Computed values

With MACE-MPA-0 (machine-learned potential), we obtain for Zn3SiO5 [P4/nmm, No. 129] (remark: without LO-TO splitting) an ω_max(Γ) of 946 cm^-1.

With PBEsol+D3, we obtain for ordered Mg0.25Cd0.75S0.5Se0.5 [P3m1, No. 156] a Debye temperature from elastic constants of 188.0 K.

Calculations on SnSb2Te4 [R-3m, No. 166] with DFT (LDA) yield an atomic volume of 31.2 Å^3/atom. When it is measured, the volume is 31.94 Å³/atom (diffraction).

With DFT-PBEsol, we obtain for Sc3AlO6 [R3, No. 146] (remark: without LO-TO splitting) an ω_max(Γ) of 660 cm^-1.

With DFT-r2SCAN, we obtain for AuAg9InSn [P4mm] (+2% uniaxial strain along [001]) a density of states within about 0.4 eV of the Fermi energy of 0.284 states/eV per atom, a total energy per atom referenced to zero strain of 1.301 meV atom⁻¹ and a uniaxial normal stress (compression negative) of 0.766 GPa.

Calculations on a 2D slab of BiSbSe3 with DFT (LDA) yield a calculated minimum direct energy gap of 1.044 eV.

Calculations on rock-salt TiN [Fm-3m] with DFT-r2SCAN yield a density of states within about 0.2 eV of the Fermi energy of 0.409 states/eV per atom, a Fermi velocity averaged over the Fermi surface of 7.300 10⁵ m/s, a shear modulus (VRH average) of 200.4 GPa, an isotropic Young's modulus in the Voigt–Reuss–Hill (VRH) scheme of 490.6 GPa, a C11 of 613.5 GPa and a C12 of 137.8 GPa. When TiN (Fm-3m) is measured, the shear modulus is 173 GPa (Brillouin scattering), the Young's modulus is 350 GPa, the C11 is 625 GPa (cubic) and the C12 is 165 GPa (cubic).

Calculations on CsCdF2I [Pmmm] (-0.5% biaxial strain in the (001) plane) with DFT-PBEsol yield an orientationally averaged effective hole mass (harmonic average) of 0.690 m0.

With PET-OMAD-S (machine-learned potential), we obtain for Cu3PS4 [Pm, No. 6] (-1.6% biaxial strain parallel to (001)) an atomic volume of 16.8 Å^3/atom. In the lab, unstrained Cu3PS4 (Pmn21) shows a volume of 17.52 Å³/atom (diffraction).

With HSE06@PBE, we obtain for beta-Ga2O3 (+1% [010] uniaxial strain) a calculated minimum direct energy gap of 3.622 eV. When unstrained Ga2O3 (β, C2/m) is measured, the smallest direct gap is 4.9 eV (ARPES).

Calculations on Li2BiNbS6 [R3, No. 146] with DFT-PBE yield a ΔH_f of -0.60 eV/atom.

With DFT-r2SCAN, we obtain for Sc3In3AlN7 [Cm] (+1% biaxial strain in the (001) plane) an average electron effective mass of 0.52 m0.

With DFT-PBE, we obtain for MgS [P63mc, No. 186] an atomic volume of 23.1 Å^3/atom. As measured, MgS (Fm-3m) has a volume of 17.61 Å³/atom (diffraction).

With DFT-PBE, we obtain for LiCaF3 [Pm-3m, No. 221] a calculated minimum direct energy gap of 6.601 eV.

Calculations on Sn4C9Si3 [P3m1, No. 156] (+1.6% biaxial strain parallel to (0001)) with rVV10 yield a length of lattice vector a of 3.039 Å, a c lattice constant of 27.48 Å, a ρ_calc of 5.040 g/cm^3, a nearest-neighbor distance averaged over all atoms of 1.888 Å, a distance from silicon to the closest atom in its first coordination shell of 1.862 Å and a first-shell Si bond distance (max.) of 1.949 Å.

With HSE06@PBE, we obtain for Al2Ge4O11 [P-1, No. 2] (+1% [010] uniaxial strain, lateral dimensions fixed) a calculated minimum direct energy gap of 4.208 eV.

With DFT-PBEsol, we obtain for Re [P63/mmc] (+3% uniaxial strain along [0001]) an atomic volume of 14.8 Å^3/atom.

Calculations on B2NP [R3m, No. 160] (-2.4% biaxial strain parallel to (0001)) with PET-OMAD-S (machine-learned potential) yield an atomic volume of 8.3 Å^3/atom.

Calculations on InAl5N6 [P3m1, No. 156] (sheared by +3.6% between the [0001] and [11-20] axes) with RPBE yield an average electron effective mass of 0.41 m0.

Calculations on Al5BN6 [R3] (+2.4% uniaxial strain along [0001]) with DFT (LDA) yield a calculated band gap E_g of 4.53 eV.

Calculations on PbRuO3 [Pm-3m, No. 221] with DFT-PBEsol yield a density of states within about 0.2 eV of the Fermi energy of 0.648 states/eV per atom, an electron spin polarization in an energy window around E_F of -0.36 % and a largest on-site spin moment of 0.832 μB.

With DFT (LDA), we obtain for ordered AlTe0.5Se0.25S0.25 [P3, No. 143] (remark: doubtful: it includes the strain energy of another functional's geometry) a ΔH_f of -0.52 eV/atom.

Calculations on Mn [Fmmm, No. 69] (at 10 GPa) with DFT-PBE yield an atomic volume of 10.7 Å^3/atom. Measurements on Mn (I-43m) at ambient pressure find a volume of 12.21 Å³/atom (298 K, diffraction).

Calculations on B1 ZnO (-1.6% biaxial strain parallel to (001)) with GLLB-SC yield an average electron effective mass of 0.23 m0. As measured, unstrained ZnO (hexagonal, P63mc) has an electron mass of 0.27 m_e (300 K).